1. MnRuNiGe [No. 216], on the lattice of MnCoNiGe: GGA-PBEsol magnetic moment 1.0 μB/atom
2. L12 NbIr3: DFT-LDA density of states within about 0.2 eV of the Fermi level 0.385 states/eV per atom, mean Fermi velocity 6.287 10⁵ m/s
3. NiSe [No. 216]: WC density of states within about 0.2 eV of the Fermi level 0.970 states/eV per atom, mean Fermi velocity 5.463 10⁵ m/s
4. epsilon-TaN [No. 189], +0.75% biaxial strain in the (10-10) plane: r2SCAN+rVV10 calculated band gap 0.0 eV [experiment: unstrained TaN (ε, hexagonal, P-62m): band gap 0 eV (a metal, no gap)]
5. ZrTi6N7 [No. 166]: PET-OMAD-S (machine-learned potential) lowest optical phonon at the zone centre (negative if imaginary) 100.3 cm⁻¹
6. Ge2SiN4 [No. 11], +1.5% biaxial strain in the (001) plane, other dimensions held: PBE+D3(BJ) calculated smallest direct gap 2.716 eV
7. sanmartinite (ZnWO4), -0.5% biaxial strain in the (001) plane: MACE-MPA-0 (machine-learned potential) energy relative to the unstrained cell 0.394 meV/atom, mean in-plane stress, positive in tension -1.098 GPa
8. GeBiSbTe4 [C2/m]: DFT-LDA (remark: doubtful: the average over energy may be far from the value at the Fermi level itself, and can even change the other way) density of states within about 0.4 eV of the Fermi level 0.436 states/eV per atom
9. InGaO3 [No. 161]: MS2 volume 11 Å³/atom [experiment: InGaO3 (P63/mmc): volume 11.42 Å³/atom (diffraction)]
10. SbSBr [Pnma], +2.25% biaxial strain in the (001) plane: PBE+D3(BJ) volume 27 Å³/atom [experiment: unstrained SbSBr (Pnma): volume 26.01 Å³/atom (diffraction)]
11. ReSSe, atomically thin sheet: SCAN density of states within about 0.2 eV of the Fermi level 0.870 states/eV per atom
12. In2GaAlSb4 [Pmm2]: SevenNet-l3i5 (machine-learned potential) shear modulus (Hill average) 14.83 GPa, Young's modulus (Hill average) 39.16 GPa
13. Sc3In2GaN6 [No. 146]: GGA-PBE lowest optical phonon at the zone centre (negative if imaginary) 104.1 cm⁻¹, mean electronic relative permittivity 6.894, long-wavelength refractive index (mean over directions) 2.626
14. GaIn2N3 [No. 164]: PET-OMAD-S (machine-learned potential) volume 12 Å³/atom
15. Ba2ZrPbO6 [No. 225]: GGA-PBEsol lowest optical phonon at the zone centre (negative if imaginary) -104.1 cm⁻¹
16. Mo4S4Se3Te [No. 6]: DFT-LDA calculated band gap 0.7 eV